PdSiTi (space group Pnma, #62) by r2SCAN → imaginary part of the interband dielectric function at 3 eV 12, imaginary part of the interband dielectric function at 5 eV 9.5
C₁₆H₁₆N₂O₁₀Zn (space group P1, #1) by r2SCAN+rVV10 → n(N 2p) per atom summed over filled states 3.0, mean energy of the filled nitrogen 2p states measured from the valence band edge -6.18 eV, n(H 1s) per atom summed over filled states 0.6, mean energy of the filled hydrogen 1s states measured from the valence band edge -5.66 eV, n(Zn 3d) per atom summed over filled states 9.9, mean energy of the filled zinc 3d states measured from the valence band edge -3.76 eV
Cd₂Eu (space group Imma, #74) by r2SCAN (remark: metallic, and in good metals electrons carry most of the heat) → Pugh's ratio B/G 2.94, longitudinal sound velocity 2.77 km s⁻¹, transverse speed of sound 1.34 km s⁻¹, mean sound velocity v_m 1.50 km s⁻¹, Debye temperature 149 K, minimum lattice thermal conductivity 0.33 W/mK
F₆MnNaRb₂ (space group I4/mmm, #139) by r2SCAN+U → rate of change of the band gap with pressure -11.9 meV/GPa, theoretical band-gap deformation potential dE_g/d ln V 0.55 eV, theoretical dE_g^dir/d ln V 0.57 eV, d ln M/d ln V 0.04, bulk modulus 46.6 GPa
PbAl3(BO3)4 (space group R32) by r2SCAN → electronic DOS at the Fermi energy 0.11 per eV per atom
Al₂BaBi₂O₇ (space group R32, #155) by r2SCAN → elastic constant C11 105 GPa, elastic constant C12 58.2 GPa, elastic constant C13 29.0 GPa, elastic constant C33 82.6 GPa, elastic constant C44 14.9 GPa, elastic constant C14 3.5 GPa
C₂₄H₂₀I₈N₂ (space group P1̄, #2) by r2SCAN+rVV10 → electric field gradient V_zz at N -2.63 ×10²¹ V/m², (V_xx − V_yy)/V_zz at the N site 0.24, magnitude of C_Q(N) 1.30 MHz, highest NQR transition frequency for N 1.05 MHz
Rb3Ba2USe6 (space group C2/m) by r2SCAN+rVV10 → b-axis electron effective mass 3.7 mₑ, electron m* at 3° relative to the a axis 10 mₑ, electron effective mass at 3° from the normal to the ab plane 12 mₑ
C₈H₈BrNO₂ (space group P2₁/c, #14) by r2SCAN+rVV10 → n(N 2p) per atom summed over filled states 3.5, mean energy of the filled nitrogen 2p states measured from the valence band edge -3.02 eV, n(Br 4p) per atom summed over filled states 5.0, mean energy of the filled bromine 4p states measured from the valence band edge -2.04 eV
Ga₂La₃Sn₃ (space group Cmcm, #63) by r2SCAN → CIE 1976 lightness 78, color coordinate a* 0.00, yellowness (b*) 3, CIELAB chroma C* 3
Br₈Na₂PuU (space group P2/m, #10) by HSE06 → theoretical smallest direct gap 1.72 eV
B₂MnRh₅Sc₂ (space group P4/mbm, #127) by r2SCAN → V/N 13.3 Å³/atom; vs experimental value: volume 13.43 Å³/atom (diffraction)
AgIrLa₂ (space group P2₁/m, #11) by r2SCAN → NN Ag–Ag separation 2.85 Å, first-neighbor distance r(La–Ir) 2.90 Å
AlIn₂SbSe₆ (space group C2/c, #15) by r2SCAN+rVV10 → hole mass m_h at 10 degrees from [101̄] 0.85 mₑ, b-axis hole effective mass 1.6 mₑ, hole mass m_h at 27 degrees from [101] 2.1 mₑ
F₆NbSn (space group C2/m, #12) by r2SCAN → net magnetization 0.078 T
Y3Co2Ge4 (space group C2/m) by r2SCAN → elastic constant C44 52.8 GPa, elastic constant C55 54.3 GPa, elastic constant C66 78.4 GPa, elastic constant C15 10.1 GPa, elastic constant C25 8.3 GPa, elastic constant C35 -15.6 GPa
CeO₄Rb₄ (space group P1̄, #2) by r2SCAN → effective mass of electrons 4.10 mₑ
CaPdSi (space group P21/c) by r2SCAN → elastic constant C44 42.2 GPa, elastic constant C55 45.5 GPa, elastic constant C66 34.2 GPa, elastic constant C15 -6.7 GPa, elastic constant C25 8.7 GPa, elastic constant C35 -3.2 GPa
K4Na2Pd(HIO6)2·8H2O (space group P-1) by r2SCAN → avg. Bader vol. (K) 20.1 Å³, avg. Bader vol. (Na) 8.5 Å³, avg. Bader vol. (Pd) 18.5 Å³, avg. Bader vol. (H) 1.7 Å³, avg. Bader vol. (I) 8.7 Å³, avg. Bader vol. (O) 17.0 Å³
TaV₄W₃ (space group Pmmm, #47) by r2SCAN → Re ε_r at 633 nm wavelength 3.3, ε_2 at 633 nm 24
CuNiTe₂ (space group P4̄m2, #115) by r2SCAN+rVV10 → Re ε_r at 633 nm wavelength -6.0, ε_2 at 633 nm 5.5
Ba₂PtSi (space group R3m, #160) by r2SCAN+rVV10 → imaginary part of the interband dielectric function at 0.5 eV 34, imaginary part of the interband dielectric function at 0.75 eV 22, imaginary part of the interband dielectric function at 1 eV 33, imaginary part of the interband dielectric function at 1.25 eV 23, imaginary part of the interband dielectric function at 1.5 eV 17, imaginary part of the interband dielectric function at 2 eV 8.1
Fe₃Pt₄Rh (space group Pmma, #51) by r2SCAN → avg. Bader vol. (Fe) 10.0 Å³, avg. Bader vol. (Rh) 14.0 Å³, avg. Bader vol. (Pt) 17.2 Å³
Ni2IrSe4 (space group Imma) by r2SCAN → total spin magnetic moment with spin-orbit coupling 0.07 μB per formula unit